Calculated properties

ST12 Ge, (001) biaxial strain, ε = +3%; Tersoff (force field); cell volume per atom: 22.4 Å3/atom [lab value: unstrained Ge (P43212): volume 20.45 Å³/atom (diffraction)]
CSiTi2 (space group P4/mmm, tetragonal); SevenNet-l3i5 (machine-learned potential); GH: 72.56 GPa; Young's modulus (Voigt–Reuss–Hill average): 188.2 GPa; C11: 243.0 GPa; C12: 164.2 GPa; C13: 32.24 GPa; C33: 449.9 GPa
CoCuW2 (space group Pmm2, orthorhombic); BEEF-vdW; formation energy: 0.26 eV per atom
AlIn7P8 (space group F-43m, cubic); DFT-LDA; me*: 0.07 m₀
CsRb2YI6 (space group R3); rev-vdW-DF2 (remark: doubtful); me*: 2.55 m₀
GeNbNi (space group I4/mmm, tetragonal); LAK; formation energy: -0.44 eV per atom
KNbS2 (space group P-6m2, hexagonal); r2SCAN meta-GGA; cell volume per atom: 20.1 Å3/atom [lab value: KNbS2 (P63/mmc): volume 19.65 Å³/atom (diffraction)]
CGe2SiSn4 (space group Amm2, orthorhombic), uniaxial strain ε = +1.6% along [100]; r2SCAN+D3(BJ)-ATM; electronic density of states near the Fermi level (within about 0.2 eV): 0.163 states/eV per atom; E_strained − E_unstrained: 1.537 meV atom⁻¹; uniaxial tensile stress (negative in compression): 1.277 GPa